Simulation summary

With r²SCAN+rVV10, we obtain for Si3As4Te3 in #160 a density of 3.80 g/cm³, an energy above competing phases of 130 meV/atom and a cohesive energy of 3.38 eV/atom. Calculations on Ni7Cu in #123 with r2SCAN yield a largest atomic moment of 0.87 μB, a magnetisation of 0.65 T, a size of the spin polarisation at Fermi level of 69 % and a lead of parallel spins over the best other order of 100 meV per magnetic atom. With r2SCAN, we obtain for fluorite-type samarium dihydride a volume of 12.9 Å³/atom. In experiments on SmH2 (Fm-3m), the volume is 12.95 Å³/atom (diffraction). Calculations on mercury indium selenide (HgIn2Se4) in #227 with r²SCAN+rVV10 yield a computed band gap of 0.00 eV. As measured, HgIn2Se4 (I-4) has a band gap of 1.58 eV (experimental column of Table 2). Calculations on NaHgSb in #129 with r2SCAN yield a volume of 27.8 Å³/atom. With r2SCAN, we obtain for ZrAuGa in #216 a volume of 20.5 Å³/atom. With HSE06, we obtain for CsAlF4 in I41/amd a formation energy of -3.46 eV/atom. With LDA, we obtain for zinc aluminum selenide (ZnAl2Se4) in #38 (compare: structure) a volume in LDA of 22.78 Å³ per atom and a formation energy in LDA of -0.766 eV per atom. In the lab, ZnAl2Se4 (I-4) shows a volume of 23.58 Å³/atom (diffraction). Calculations on Ra2BiTaO6 in Fm-3m with HSE06 with spin-orbit coupling yield a computed band gap of 3.02 eV. With r2SCAN, we obtain for NaLi2AlH6 in Pc a formation energy of -0.30 eV/atom. With HSE06, we obtain for LiAgIn2Se4 in #31 a computed band gap of 1.60 eV. With r2SCAN, we obtain for La2LuNiO6 in #14 (remark: the crystal is unstable) an energy to give off O2 of 0.53 eV per molecule. Calculations on chalcopyrite BeSiN2 in I-42d with HSE06 yield a computed least direct gap of 4.87 eV and a density of 3.27 g/cm³. In experiments on BeSiN2 (wurtzite, P63mc), the density is 3.24 g/cm³ (calculated from lattice parameters, X-ray). With r2SCAN, we obtain for GdZrAu2Ga2 in #187 a bulk modulus of 110 GPa. Calculations on VFe2B2 in #38 with r2SCAN (remark: the magnetic order is undecided) yield a magnetic moment of 0.00 μB/atom. With r2SCAN, we obtain for ZrAuCd in P-62m (no spin) a volume of 20.0 Å³/atom. Calculations on TiMo2N3 in #164 with PBE yield a density of 7.85 g/cm³, an energy above competing phases of 188 meV/atom, a cohesive energy of 6.27 eV/atom and a states at Fermi level of 0.49 per eV per atom. Calculations on tetragonal titanium dodecaberyllide with r²SCAN+rVV10 yield a volume of 8.5 Å³/atom. With r²SCAN+U, we obtain for LiAlV4O6 in #5 a largest atomic moment of 2.15 μB, a magnetisation of 0.00 T and a lead of parallel spins over the best other order of -321 meV per magnetic atom. Calculations on Ba2B5O9Cl in #9 with r2SCAN yield a volume of 13.4 Å³/atom. When Ba2B5O9Cl (Pnn2) is measured, the volume is 13.24 Å³/atom (293 K, diffraction). With PBE, we obtain for LaSb(BO3)2 in #2 a magnetic moment of 0.00 μB/atom. With HSE06, we obtain for (C2H3N)(CNI) in #160 a computed band gap of 6.06 eV. Calculations on CsK2Au3Bi2 in #12 with HSE06 yield a computed band gap of 1.24 eV. With PBE, we obtain for rocksalt zirconium(III) nitride a density of 7.21 g/cm³, an energy above competing phases of -243 meV/atom, a cohesive energy of 7.47 eV/atom and a states at Fermi level of 0.34 per eV per atom. As measured, it has a density of 7.09 g/cm³ (fcc) and a cohesive energy of 7.25 eV per atom (NaCl type).